Computed values

hexagonal Co7 Rh1 [P-6m2] / HSE / DOS near EF (about ±0.4 eV) 0.349 states/eV per atom / DOS spin polarization near EF -47.01 % / maximum spin magnetic moment on a single atom 2.207 μ_B
AgCuAl6 [Fm-3m], Pt substituting for Cu, 1 in 4 / WC (remark: doubtful: it includes the strain energy of another functional's geometry) / substitution energy -1.8 eV
triclinic Se8 Sn2 Ta1 V1 [P-1] / HSE06+D3(BJ) / theoretical band gap 0.0 eV
tetragonal Bi2 In1 Ni2 Sn1 [P42/mcm] / BEEF-vdW (remark: doubtful: it includes the strain energy of another functional's geometry) / Ni2InSn3–Ni2InBi3 mixing energy (P42/mcm endmembers as reference) 15.61 meV/atom
tetragonal O2 Ru1 [P42/mnm] / PBEsol+DMFT / long-time d-shell moment in the paramagnet (maximum over sites) 0.678 μ_B / largest instantaneous d-shell magnetic moment 1.672 μ_B
GeP [R-3m], sheet, 1 layer / LDA / conduction band minimum below the vacuum level 4.5 eV
orthorhombic B1 Nb1 Pt1 [Cmcm], neutral niobium vacancy defect, supercell size: 30 atoms / r²SCAN / mean outward relaxation of the nearest neighbours around the defect -0.032 Å / maximum host-atom displacement Δr_max 0.247 Å
monoclinic Au1 Cu1 V10 [C2/m] / HISS+SOC / theoretical band gap 0.0 eV
orthorhombic Cu3 Ni1 O4 [Fmmm] / r²SCAN / net magnetization 0.3 Bohr magnetons per atom
orthorhombic Ge2 Pd3 Zr1 [Pmc21], bismuth substitutional on germanium (next to 8 Pd and 1 Zr), substitution level 1/8 / r²SCAN / DOS near EF (about ±0.4 eV) 0.529 states/eV per atom
tetragonal Nb1 O4 V1 [I-4m2] / GGA-PBEsol / DOS near EF (about ±0.4 eV) 0.537 states/eV per atom / DOS spin polarization near EF 87.69 % / maximum spin magnetic moment on a single atom 1.434 μ_B
monoclinic Ni2 Pt2 W1 [C2/m], neutral nickel vacancy defect, supercell size: 30 atoms / HSEsol / DOS near EF (about ±0.4 eV) 0.502 states/eV per atom
cubic Ga2 In1 [Fd-3m], tin substitutional on gallium, substitution level 1/16 / HSE12s (remark: doubtful) / DOS near EF (about ±0.4 eV) 0.406 states/eV per atom
tetragonal Ag1 Cu5 Zn4 (110) surface [P4/mmm], slab thickness = 6.2 Å / HSE (remark: doubtful: the cells may differ in a second way, such as a distortion that only some of them made, so their differences needn't come from the stated change) / workfunction 4.5 eV
monoclinic Nb1 O4 Rh1 (010) surface [P2/c], slab thickness = 5.7 Å / GGA-PBEsol / conduction band minimum below the vacuum level 5.8 eV
trigonal Ge7 Sn5 [P3], aluminum substitutional on tin (next to 1 Ge and 3 Sn), substitution level 1/15 / revTPSS (remark: doubtful: it includes the strain energy of another functional's geometry) / substitution energy 0.3 eV
monoclinic Ba3 Mo1 O6 (010) surface [C2/m], slab thickness = 12.1 Å / BEEF-vdW (remark: doubtful: the cells may differ in a second way, such as a distortion that only some of them made, so their differences needn't come from the stated change) / conduction band minimum below the vacuum level 2.7 eV
orthorhombic Fe2 O1 Se2 Sr1 [Pmmn] / HSE (remark: not the ground state) / theoretical width of the largest electronic gap close to EF 1.812 eV / theoretical occupied-unoccupied gap 1.812 eV / maximum spin magnetic moment on a single atom 3.376 μ_B [experiment: ordered moment 3.5 μB (for Fe, 10 K, neutron powder diffraction)]
ordered ZrSe1.5Te0.5, neutral selenium vacancy defect (site 3 of 3) in a sheet, supercell size: 24 atoms / r²SCAN (remark: doubtful) / workfunction 4.8 eV
orthorhombic Cd5 S4 Se2 Zn1 [Pmm2], indium substitutional on cadmium (next to 2 S and 2 Se), substitution level 1/20 / r²SCAN / unit-cell parameter a 4.155 Å / cell parameter along the b axis 12.55 Å / unit-cell edge length c 5.901 Å / doped-site bond distance d_avg, averaged over the 4 nearest neighbours 2.586 Å / change in cell volume per atom 0.830 %
ZrGeO4 [I41/amd], (110) surface, 11.9 Å film / MS0 / conduction band minimum below the vacuum level 3.7 eV
trigonal Ni2 Rh1 Te6 [P-31m] / GGA-PBEsol / E_form -0.3 eV/atom
Pt2 Sc3, (10-10) slab, film thickness ~12 Å / GGA-PBEsol / workfunction 3.8 eV
eta-Ta2N3 / GAM / theoretical band gap 0.0 eV
tetragonal Ge1 La2 Pd2 (101) surface [P4/mbm], slab thickness = 10.6 Å / r²SCAN+D3(BJ)-ATM / surface energy 1.1 J/m^2
C15 TiCo2 [Fd-3m], hafnium substitutional on titanium, substitution level 1/8 / optB88-vdW (remark: doubtful: it includes the strain energy of another functional's geometry) / substitution energy -0.2 eV
cubic Cd1 Cl6 Cs2 Sr1 [Fm-3m], neutral strontium vacancy defect, supercell size: 40 atoms, reference: pure elements / HSE (remark: doubtful: it includes the strain energy of another functional's geometry) / E_f 10.7 eV
CoO2 [R-3m], sheet, 2 layers / HSE06+D3(BJ) / ionization potential 9.5 eV
tetragonal ordered Ta0.5Nb2.5In [I4/mmm] / LDA (remark: doubtful: it includes the strain energy of another functional's geometry) / Ta3In–Nb3In mixing energy (P4/mmm endmembers as reference) -6.898 meV/atom
tetragonal Sb4 Zr3 [I4/mmm] / LDA / DOS near EF (about ±0.4 eV) 0.558 states/eV per atom
hexagonal Ag1 Sc6 Te2 (10-10) surface [P-62m], slab thickness = 20.2 Å / rMS-RPBEl (remark: doubtful: it includes the strain energy of another functional's geometry) / surface energy 0.9 J/m^2
Co1 Ge1 Sc1, (10-10) slab, film thickness ~11 Å, plane indexed on the ordered lattice / LDA / DOS near EF (about ±0.2 eV) 0.881 states/eV per atom